DFT results

Compound & Space group & Case & experiment & Functional & Remark & Result \\
\hline
YAlO$_3$ & R$\bar{3}$c, #167 & +0.5% equibiaxial strain in (0001) & unstrained YAlO3 (Pnma): density = 5.37 g/cm³ (298 K, Ce-activated) & GGA-PBEsol & - & lattice constant a 5.283 Å; lattice constant c 12.56 Å; density 5.377 g/cm³; mean distance to the nearest neighbour 1.962 Å; shortest distance from O to its first shell of neighbours 1.894 Å; longest distance from O to its first shell of neighbours 1.894 Å \\
Ga$_2$TeSe & P3m1, #156 & - & - & PBE+rVV10L & doubtful: it includes the strain energy of another functional's geometry & energy relative to the P-6m2 order with 30% unlike pairs 0.132 meV/atom \\
GeSiO$_4$ & Cmmm, #65 & keeping the SnSiO$_4$ lattice & - & HSE06@PBE & - & computed smallest direct gap 2.892 eV \\
Ta$_2$Si$_3$C$_5$ & R3m, #160 & - & - & MACE-MPA-0 (machine-learned potential) & - & formation energy -0.1 eV/atom \\
Mn2AlSb & P21 & -1% uniaxial strain along [001] & - & GGA-PBE & - & volume 15 Å³/atom \\
W$_2$B & I4/mcm, #140 & - & band gap = 0 eV (a metal, no gap) & GGA-PBEsol & - & computed band gap 0.0 eV \\
NbMoSe$_2$Te$_2$ & P3m1, #156 & - & - & vdW-DF-cx & - & density of states within about 0.2 eV of the Fermi level 0.572 states/eV per atom \\
RuPtNi$_2$Si$_4$ & Pm, #6 & uniaxial strain ∥ [100]: +3% & - & GGA-PBE & - & volume 14 Å³/atom \\
TaWMo$_2$As$_4$ & Pmm2, #25 & - & - & GGA-PBE & - & density of states within about 0.4 eV of the Fermi level 0.521 states/eV per atom \\
CsCl-type TaRu & - & - & volume = 16.19 Å³/atom (diffraction) & GGA-PBEsol & - & volume 16 Å³/atom \\
Bi$_4$Te$_3$SSe$_2$ & Pm, #6 & - & - & PBEsol+D3(BJ) & - & computed band gap 0.5 eV \\
As2S3 & R-3m & - & As2S3 (P21/c): volume = 23.38 Å³/atom (diffraction) & PET-MAD-S 1.6+D3(BJ) (machine-learned potential) & - & volume 20 Å³/atom \\
Li$_2$NbBiO$_6$ & R3, #146 & - & - & GGA-PBEsol & - & density 5.800 g/cm³; mean distance to the nearest neighbour 2.015 Å; lattice constant a 5.346 Å; lattice constant c 14.29 Å; mean distance from the Li site to its 6 nearest neighbours 2.206 Å \\
CoZnO2 & Cm & -2.25% biaxial strain in the (001) plane & - & PET-OMat-S (machine-learned potential) & - & energy relative to the unstrained cell 8.919 meV/atom; mean in-plane stress, positive in tension -5.156 GPa \\
Mn$_2$CoNi & Pmmm, #47 & -1.5% equibiaxial strain in (001), other strain components zero & - & GGA-PBEsol & - & net magnetic moment 0.0 μB/atom \\
TaNbAsP & Cm & -2.25% biaxial strain in the (010) plane, other dimensions held & - & GGA-PBE & - & mean distance to the nearest neighbour 2.522 Å; shortest distance from As to its first shell of neighbours 2.570 Å; longest distance from As to its first shell of neighbours 2.593 Å \\
Cd$_2$SSe & P$\bar{4}$m2, #115 & uniaxial strain ∥ [100]: +1% & - & PBEsol+D3 & - & volume 26 Å³/atom \\
Al$_5$GaP$_6$ & P31m, #157 & -0.8% equibiaxial strain in (0001) & - & PET-MAD-S 1.6 (machine-learned potential) & - & lowest optical phonon at the zone centre (negative if imaginary) 104.4 cm⁻¹ \\
ilmenite-type CdTiO$_3$ & - & - & - & GGA-PBE & doubtful & hole mass (harmonic mean over directions) 1.692 m_e \\
K2PtC2 & P-3m1 & +4.5% biaxial strain in the (11-20) plane & - & r²SCAN & - & lowest optical phonon at the zone centre (negative if imaginary) 55.83 cm⁻¹ \\
wurtzite CuCl & P6$_3$mc, #186 & +1.6% [1$\bar{1}$00] uniaxial strain, lateral dimensions fixed & unstrained CuCl (F-43m): band gap = 3.4 eV & LDA & - & computed band gap 0.4 eV \\
Sb$_2$Se$_2$Te & R3m, #160 & +3% equibiaxial strain in (0001) & - & LDA & without LO-TO splitting & highest zone-center phonon frequency 182 cm-1 \\
BaCrSb2 & I4/mmm & - & - & GGA-PBE & doubtful: it includes the strain energy of another functional's geometry & formation energy -0.4 eV/atom \\
Pb$_7$S$_5$Te$_2$ & C2/m, #12 & - & - & PET-OMat-S (machine-learned potential) & - & volume 29 Å³/atom \\
La-123 (Ba$_2$LaCu$_3$O$_7$) & - & - & - & GGA-PBEsol & doubtful & density of states within about 0.4 eV of the Fermi level 0.382 states/eV per atom \\
KLaZr2O6 & Amm2 & at 4 GPa & - & PBE0 & - & computed band gap 5.5 eV \\
AuBiSeTe & R3m, #160 & - & - & SCAN & doubtful & density of states within about 0.2 eV of the Fermi level 0.042 states/eV per atom \\
TaW$_2$Co$_8$Ni & Pmm2, #25 & - & - & GGA-PBE & - & density of states within about 0.4 eV of the Fermi level 0.725 states/eV per atom; spin polarisation near the Fermi level -20.48 %; largest spin moment on one atom 0.401 μB \\
GeSi$_2$O$_6$ & C222, #21 & - & - & GGA-PBE & doubtful & hole mass (harmonic mean over directions) 3.040 m_e \\
AlBCSe & P3m1, #156 & keeping the AlBCS lattice & - & r²SCAN+rVV10 & - & density of states within about 0.2 eV of the Fermi level 0.207 states/eV per atom; mean Fermi velocity 10.74 10⁵ m/s \\
pyrite-type PtBi$_2$ & Pa$\bar{3}$, #205 & - & - & r²SCAN & doubtful: it includes the strain energy of another functional's geometry & formation energy -0.3 eV/atom \\
InNiSb2 & P-4m2 & - & - & GGA-PBE & - & volume 29 Å³/atom \\